[r2SCAN meta-GGA] LiZnPO₄ (lithium zinc orthophosphate) in Pna2₁: volume per atom = 11.8 A^3/atom [measured: LiZnPO4 (Cc): volume 12.02 Å³/atom (diffraction)]
[r2SCAN+U] Fe₄O₃F₅ in Cm: volume per atom = 11.2 A^3/atom
[r2SCAN meta-GGA] La₄Rh₇Bi₆ in Im3̄m: volume per atom = 22.6 A^3/atom
[r2SCAN+rVV10] Pb₂OI₂ in C2/m: volume per atom = 33.7 A^3/atom
[r2SCAN meta-GGA] Sc4Rh5Zn in P4/mmm: volume per atom = 15.8 A^3/atom
[r2SCAN+U] NaAlCrF₆ in Imma: volume per atom = 12.7 A^3/atom
[r2SCAN+U] CeYCl₃ in C2/m: volume per atom = 28.4 A^3/atom
[r2SCAN meta-GGA] Rh₄CuIn₃ in P4/mmm: volume per atom = 15.5 A^3/atom
[r2SCAN meta-GGA] Zr₂MnRu in Fm3̄m: volume per atom = 17.8 A^3/atom
[r2SCAN+rVV10] Rb₂PrDyTe₄ in P2/m: volume per atom = 38.0 A^3/atom
[r2SCAN+rVV10] Cs₂PbZn₂Te₄ in C2/m: volume per atom = 36.0 A^3/atom
[r2SCAN meta-GGA] Hf₃NiGa₂Al₃ in P6̄2m: volume per atom = 16.5 A^3/atom
[r2SCAN+rVV10] PbReO4F in C2/m: volume per atom = 19.3 A^3/atom
[r2SCAN+rVV10] MnAuTe₄ in P2/m: volume per atom = 27.7 A^3/atom
[r2SCAN meta-GGA] SrCPH₆I₃ in Pm: volume per atom = 23.1 A^3/atom
[r2SCAN meta-GGA] NbNiRuGa in I4̄m2: volume per atom = 13.9 A^3/atom